We ran DFT-HSE06 on LaMoO₄ (#14) and found that its theoretical energy gap is 1.6 eV.

We ran DFT-HSE06 on Li4TiO4 (Cmcm) and found that its theoretical energy gap is 6.5 eV.

We ran DFT-HSE06 on CdHg₂Se₂Te (#36) and found that its theoretical energy gap is 0.5 eV.

When PtS₂ (#166) is calculated with DFT-HSE06, the theoretical energy gap is 1.8 eV. As measured, PtS2 (P-3m1) has a band gap of 0.95 eV (layer-type structure).

When Cu₃La₂ (#63) is calculated with DFT-r2SCAN, the theoretical energy gap is 0.0 eV.

When AgBi₂₄Sb₇Se₄₈ (#8) is calculated with DFT-HSE06, the theoretical energy gap is 0.0 eV.

When Zn4SeS3 (R3m) is calculated with DFT-HSE06, the theoretical energy gap is 2.8 eV.

We ran DFT-HSE06 on Bi₇MnO₃₂V₈ (#1) and found that its theoretical energy gap is 3.2 eV.

When As₄BeSi₂Zn (#82) is calculated with DD-r²SCANH with spin-orbit coupling, the theoretical energy gap is 1.8 eV.

When HoO₆Pr₃ (#148) is calculated with DFT-HSE06 (remark: 4f levels left out), the theoretical energy gap is 5.4 eV.

When C₃N₆Sc₂ (#167) is calculated with DFT-HSE06, the theoretical energy gap is 4.7 eV.

When GaIr₂ (#62) is calculated with DFT-HSE06, the theoretical energy gap is 0.0 eV.

When Cr₄GaS₈ (#216) is calculated with DFT-HSE06, the theoretical energy gap is 0.0 eV.

We ran DFT-HSE06 on Ag2CdSiS4 (I-4) and found that its theoretical energy gap is 2.4 eV. Measurements on Ag2CdSiS4 (Pmn21) find a band gap of 2.56 eV (powder, diffuse reflectance).

When MgCd2Te2S (Cmc21) is calculated with r²SCAN+rVV10, the theoretical energy gap is 1.9 eV.

When Ag₂GeS₃TeZn (#8) is calculated with G0W0 with spin-orbit coupling, the theoretical energy gap is 1.2 eV.

When AgAlSnSe4 (I-4) (start: HSE06) is calculated with GW (G0W0 from HSE06), the theoretical energy gap is 2.6 eV. Experimentally, AgAlSnSe4 (tetragonal) has a band gap of 1.85 eV.

When Ag₂GeHgTe₄ (#82) is calculated with r²SCANh, the theoretical energy gap is 0.6 eV.

We ran DD-RSH-CAM on Cs24Pr8ScSb15O48 (P3m1) (remark: 4f levels left out) and found that its theoretical energy gap is 4.4 eV.

We ran DFT-HSE06 on CdCu₂GeSTe₃ (#8) and found that its theoretical energy gap is 0.7 eV.

When Co₂Ga₃Ho (#63) is calculated with DFT-r2SCAN (remark: 4f levels left out), the theoretical energy gap is 0.0 eV.

We ran DFT-r2SCAN on Ga₁₅Ir₂₄La₈Mn (#35) and found that its theoretical energy gap is 0.0 eV.

When Ba₄Cd₃Li₂P₆ (#63) is calculated with DFT-r2SCAN, the theoretical energy gap is 0.8 eV.

When As₉Ga₉SZn (#160) is calculated with DFT-HSE06, the theoretical energy gap is 1.2 eV.